rhombohedral NiAgCu₅ (R3m, no. 160) was studied in EAM (force field), where its average volume per atom equals 12.7 Å³ per atom.
orthorhombic Sc₄SnSe₂S (Imma, no. 74) was studied in HSE06, where its average volume per atom equals 20.9 Å³ per atom.
Within r2SCAN, tetragonal SrBe₂P₂ (I4/mmm, no. 139) is found to have an average volume per atom of 16.8 Å³ per atom.
SrLaAgSe3 (P21/m) was studied in HSE06, where its average volume per atom equals 28.3 Å³ per atom.
As measured, LiInSi2O6 (C2/c) has a volume of 11.19 Å³/atom (diffraction). monoclinic LiInSi₂O₆ (C2/c, no. 15) was studied in r2SCAN, where its average volume per atom equals 11.3 Å³ per atom.
When Na2H4BO4Cl (P4/nmm) is measured, the volume is 10.64 Å³/atom (diffraction). Within r2SCAN, Na2H4BO4Cl (P4/nmm) is found to have an average volume per atom of 10.3 Å³ per atom.
Within PBEsol, monoclinic BaSI (C2/m, no. 12) is found to have an average volume per atom of 34.9 Å³ per atom.
Within HISS+SOC, La4CoBiSb (Amm2) is found to have an average volume per atom of 30.2 Å³ per atom.
Within r2SCAN, tetragonal PdPtAuZn (I4/mmm, no. 139) is found to have an average volume per atom of 15.2 Å³ per atom.
Within r2SCAN, Al4Se5S (Cm) is found to have an average volume per atom of 24.8 Å³ per atom.
Within PBEsol, tetragonal SrCa₅Zn₄ (P4/mmm, no. 123) is found to have an average volume per atom of 27.6 Å³ per atom.
monoclinic Pb₂GeBr₆ (C2/m, no. 12) was studied in r2SCAN+rVV10, where its average volume per atom equals 33.0 Å³ per atom.
tetragonal CsRbSn₄Br₁₀ (I422, no. 97) was studied in SevenNet-0+D3(BJ) (machine-learned potential), where its average volume per atom equals 33.3 Å³ per atom.
monoclinic Bi₆Se₄S₂Te₃ (Cm, no. 8) was studied in HSE06+D3, where its average volume per atom equals 30.1 Å³ per atom.
hexagonal SnSiO₄ (P6₃, no. 173) was studied in HSE06, where its average volume per atom equals 19.6 Å³ per atom.
Within PET-OMat-S (machine-learned potential), tetragonal Na₂Fe₂OSe₂ (I4/mmm, no. 139) is found to have an average volume per atom of 18.6 Å³ per atom.
Within PBEsol, cubic Li₃TeF (Pm-3m, no. 221) is found to have an average volume per atom of 14.5 Å³ per atom.
Within PBEsol, orthorhombic AgTeCl₃F₃ (Fmm2, no. 42) is found to have an average volume per atom of 25.0 Å³ per atom.
orthorhombic Zn₂CdO₃ (Cmc2₁, no. 36) was studied in PBEsol, where its average volume per atom equals 13.0 Å³ per atom.
Within r2SCAN, monoclinic MgMnF₄ (C2/c, no. 15) is found to have an average volume per atom of 11.4 Å³ per atom.
orthorhombic Ti₃Ir₂NiIn₂Al (Amm2, no. 38) was studied in PET-OMat-S (machine-learned potential), where its average volume per atom equals 16.3 Å³ per atom.
Within PBEsol, tetragonal TiNbGe (P4/nmm, no. 129) is found to have an average volume per atom of 16.0 Å³ per atom.
monoclinic CoTi₂S₄ (C2/m, no. 12) was studied in r2SCAN+rVV10, where its average volume per atom equals 15.4 Å³ per atom.
Within PBEsol, orthorhombic LaLuNi₂Sn (Cmmm, no. 65) is found to have an average volume per atom of 19.7 Å³ per atom.